When a substitutional Se impurity at the O site in scandium iridium oxide Sc₃IrO in Cmcm (substituted fraction x = 1/6) is calculated with optB88-vdW (remark: doubtful: it includes the strain energy of another functional's geometry), the ΔE_sub is 4.86 eV.
When Hf₈AlGaGe₂B₄ in Imm2 is calculated with optPBE-vdW (remark: doubtful: the cells may differ in a second way, such as a distortion that only some of them made, so their differences needn't come from the stated change), the DOS within ~0.4 eV of EF is 0.540 states/eV per atom.
When FeCoPt5Ni3 in Cm is calculated with OFR2 (remark: doubtful: it includes the strain energy of another functional's geometry), the E_f is -0.14 eV per atom.
We ran HSE12 on the (001) surface of tetragonal YNbO4 in I41/a (10.9 Å film) and found that its computed direct band gap is 6.017 eV. When bulk YNbO4 (monoclinic fergusonite, C2/c) is measured, the band gap is 4.55 eV (powder, UV-vis diffuse reflectance).
We ran hybrid DFT (HSE06) on a (11-20) slab of intermetallic Ni₂AgIn₂ (~9 Å thick) and found that its vacuum work function is 4.30 eV.
We ran hybrid DFT (HSE06) on neutral Mo on the Se site (site 4 of 4) in ordered W₀.₅Mo₀.₅Se₂ in R3m (24-atom supercell, referenced to the pure elements) (remark: doubtful: it includes the strain energy of another functional's geometry) and found that its energy of formation is 4.86 eV.
When the (010) surface of Ga₂S₂Te in Cc (10.4 Å slab) is calculated with DFT (PBEsol), the VBM depth below vacuum is 5.37 eV.
When the (11-20) surface of Pt2CuIn4 in R-3m (4.3 Å film) is calculated with r2SCAN+SOC, the computed band-gap energy is 0.00 eV.